Calculated properties

Ge7 Pb1 [Pmm2] by DFT (r2SCAN) => density of states N(E) averaged over approximately E$_{F}$ ± 0.2 eV 0.043 states/eV per atom
Cl6 Ir1 Ni1 [C2], -4.5% uniaxial strain along [100] by DFT (LDA) => density of states N(E) averaged over approximately E$_{F}$ ± 0.2 eV 0.536 states/eV per atom, DOS spin polarization near E$_{F}$ 93.27 %, maximum spin magnetic moment on a single atom 0.757 Bohr magnetons, strain energy 9.246 meV atom⁻¹, applied uniaxial stress (σ > 0 for tension) -3.461 GPa
Mo2S2SeTe [P3m1], +1% uniaxial strain along [11-20] by PBE+D3(BJ) => length of lattice vector a 3.261 angstrom, c-axis lattice parameter 12.59 angstrom, ρ$_{calc}$ 6.582 g cm⁻³, mean nearest-neighbor separation 2.496 angstrom, min. S–1NN distance 2.423 angstrom, longest center-to-vertex distance in the S coordination polyhedron 2.433 angstrom
Ta2TiCo9 [P-3m1], -1.2% uniaxial strain along [0001] by vdW-DF-cx => density of states N(E) averaged over approximately E$_{F}$ ± 0.4 eV 1.213 states/eV per atom
chromium(II) chloride [Pnn2] by SevenNet-0 (machine-learned potential) => cell volume per atom 24.8 Å3/atom; vs measured: CrCl2 (Pnnm): volume = 22.88 Å³/atom (diffraction)
Ni [I4/mmm] by PET-OMat-S (machine-learned potential) => cell volume per atom 10.9 Å3/atom; vs measured: Ni (Fm-3m): volume = 10.94 Å³/atom (293 K, diffraction)
Hf2 O8 Ti1 Zr1 [Pmm2], at 5 GPa by SevenNet-0 (machine-learned potential) => cell volume per atom 10.7 Å3/atom
O6 Pb1 Sr1 Ti2 [Amm2], -3% biaxial strain in the (001) plane, other dimensions held by DFT-PBEsol => directional harmonic mean hole mass ⟨1/m$_{h}$*⟩⁻¹ 0.612 m_0, strain energy 30.75 meV atom⁻¹, mean in-plane stress σ$_{∥}$ (positive = tensile) -14.47 GPa
Pb1 Se3 Sn2 [P$\bar{3}$m1] by PET-OMAD-S (machine-learned potential) => heat of formation -0.47 eV/atom
Bi1 Cu1 H4 [Cmmm], at 1 GPa by r²SCAN+D3(BJ)-ATM => cell volume per atom 10.9 Å3/atom
Al3 Zr4 [P6/mmm], -2.4% biaxial strain in the (0001) plane by DFT-PBEsol => cell volume per atom 18.7 Å3/atom
ordered Hf$_{0.25}$Ti$_{0.75}$O$_{2}$ [Immm], +1.5% uniaxial strain along [010], other dimensions held by PET-OMAD-S (machine-learned potential) => strain energy 3.154 meV atom⁻¹, applied uniaxial stress (σ > 0 for tension) 6.145 GPa
CIPSe [P$\bar{3}$1c], +0.75% biaxial strain in the (0001) plane by SevenNet-0+D3(BJ) (machine-learned potential) => cell volume per atom 22.6 Å3/atom
Ti$_{3}$C$_{2}$Ge MAX phase, -0.8% biaxial strain in the (0001) plane by PET-OMAD-S (machine-learned potential) => cell volume per atom 11.9 Å3/atom
TaV$_{2}$ Laves phase [Fd$\bar{3}$m] by DFT-PBE (remark: doubtful: the average over energy may be far from the value at the Fermi level itself, and can even change the other way) => density of states N(E) averaged over approximately E$_{F}$ ± 0.2 eV 1.365 states/eV per atom
Hg1 Mn1 Se1 Te1 [P3m1] by PBE0 => calculated bandgap energy 1.49 eV